Simulation summary

When Ga3PAsSb (P3m1) is calculated with PBEsol (remark: doubtful), the elastic constant C44 is 34.28 GPa, the Voigt-Reuss-Hill Poisson ratio ν_VRH is 0.258, the empirically predicted hardness HV is 5.677 GPa, the longitudinal wave velocity of the polycrystalline aggregate is 4.751 km/s, the speed of sound (shear waves, polycrystal) is 2.714 km/s and the Debye temperature derived from elastic moduli is 312.6 K.
We ran EAM (force field) on Al4Ni3Ag (R-3m) (remark: doubtful: it relaxed to a cell whose proportions differ from the given one's by over 8%) and found that its elastic constant C44 is 34.49 GPa, its maximum phonon frequency at Γ (simulation cell) is 341.4 cm^-1, its Voigt-Reuss-Hill Poisson ratio ν_VRH is 0.342, its longitudinal wave velocity of the polycrystalline aggregate is 5.394 km/s, its speed of sound (shear waves, polycrystal) is 2.642 km/s and its Debye temperature derived from elastic moduli is 359.9 K.
We ran PET-OMat-S (machine-learned potential) on Ga5AlP3Sb3 (P3m1) and found that its elastic constant C44 is 26.63 GPa, its Voigt-Reuss-Hill Poisson ratio ν_VRH is 0.264 and its empirically predicted hardness HV is 4.720 GPa.
When CdGeAs2 (I-42d) is measured, the C44 is 42.1 GPa (tetragonal, single crystal, 298 K), the Poisson's ratio is 0.32, the longitudinal speed of sound is 3.78 km/s and the Debye temperature is 241 K (chalcopyrite, calorimetric, 0 K value, low-temperature specific heat). When chalcopyrite CdGeAs2 (I-42d) is calculated with PBE, the elastic constant C44 is 35.64 GPa, the Voigt-Reuss-Hill Poisson ratio ν_VRH is 0.283, the longitudinal wave velocity of the polycrystalline aggregate is 4.116 km/s, the speed of sound (shear waves, polycrystal) is 2.265 km/s and the Debye temperature derived from elastic moduli is 252.0 K.
We ran PET-OMat-S (machine-learned potential) on Fe2CoPt3Ni2 (R3m) and found that its elastic constant C44 is 60.60 GPa and its maximum phonon frequency at Γ (simulation cell) is 272.6 cm^-1.
We ran PET-OMAD-S+D3(BJ) (machine-learned potential) on BiSbSeTe2 (R3m) and found that its elastic constant C44 is 45.72 GPa and its Voigt-Reuss-Hill Poisson ratio ν_VRH is 0.275.
We ran PET-OMAD-S (machine-learned potential) on Ta4NbVN6 (P-6) and found that its elastic constant C44 is 192.8 GPa, its maximum phonon frequency at Γ (simulation cell) is 716.1 cm^-1, its mixing energy relative to Ta2VN3 and Ta2NbN3 in the P-6 structure is 2.105 meV atom⁻¹, its Voigt-Reuss-Hill Poisson ratio ν_VRH is 0.252, its longitudinal wave velocity of the polycrystalline aggregate is 6.538 km/s and its speed of sound (shear waves, polycrystal) is 3.763 km/s.
When CaGa2GeTe (P63mc) is calculated with PET-MAD-S 1.6 (machine-learned potential), the elastic constant C44 is 24.80 GPa, the Voigt-Reuss-Hill Poisson ratio ν_VRH is 0.243, the longitudinal wave velocity of the polycrystalline aggregate is 4.189 km/s, the speed of sound (shear waves, polycrystal) is 2.441 km/s and the Debye temperature derived from elastic moduli is 271.4 K.
When FePdNi2 (I4/mmm) is calculated with EAM (force field), the elastic constant C44 is 82.80 GPa, the Voigt-Reuss-Hill Poisson ratio ν_VRH is 0.352, the longitudinal wave velocity of the polycrystalline aggregate is 4.733 km/s, the speed of sound (shear waves, polycrystal) is 2.264 km/s and the Debye temperature derived from elastic moduli is 329.0 K.
When AlB4N5 (R3m) is calculated with PET-OMat-S (machine-learned potential), the elastic constant C44 is 203.1 GPa.
We ran PET-OMAD-S (machine-learned potential) on GaAl4P3As2 (R3m) and found that its elastic constant C44 is 35.14 GPa.
When Cd4HgSSe4 (R3m) is calculated with PBEsol, the elastic constant C44 is 13.16 GPa, the Voigt-Reuss-Hill Poisson ratio ν_VRH is 0.372, the longitudinal wave velocity of the polycrystalline aggregate is 3.504 km/s, the speed of sound (shear waves, polycrystal) is 1.584 km/s and the Debye temperature derived from elastic moduli is 175.8 K.
We ran PET-MAD-S 1.6 (machine-learned potential) on W3MoB8 (P3m1) and found that its elastic constant C44 is 200.2 GPa.
We ran PBEsol on Ba2PtAuAs2 (P-6m2) and found that its elastic constant C44 is 28.62 GPa, its Voigt-Reuss-Hill Poisson ratio ν_VRH is 0.292, its longitudinal wave velocity of the polycrystalline aggregate is 3.586 km/s, its speed of sound (shear waves, polycrystal) is 1.944 km/s and its Debye temperature derived from elastic moduli is 217.5 K.
In the lab, Ni (Fm-3m) shows a C44 of 125 GPa (single crystal, 300 K), an ordered moment of 0.62 μB (for Ni, neutron scattering), a Poisson's ratio of 0.31 (293 K), a longitudinal speed of sound of 5814 m/s, or 5.814 km/s (293 K, unmagnetised, hard), a transverse speed of sound of 3.017 km/s (fcc, polycrystal) and a Debye temperature of 390 K (295 K). When face-centered cubic Ni is calculated with PBEsol, the elastic constant C44 is 153.7 GPa, the largest local magnetic moment (spin contribution) is 0.675 μB, the Voigt-Reuss-Hill Poisson ratio ν_VRH is 0.292, the longitudinal wave velocity of the polycrystalline aggregate is 6.363 km/s, the speed of sound (shear waves, polycrystal) is 3.448 km/s and the Debye temperature derived from elastic moduli is 525.0 K.
When ScInN2 (R-3m) is calculated with PET-OMAD-S (machine-learned potential), the elastic constant C44 is 82.30 GPa, the Voigt-Reuss-Hill Poisson ratio ν_VRH is 0.258, the longitudinal wave velocity of the polycrystalline aggregate is 6.919 km/s, the speed of sound (shear waves, polycrystal) is 3.951 km/s and the Debye temperature derived from elastic moduli is 573.5 K.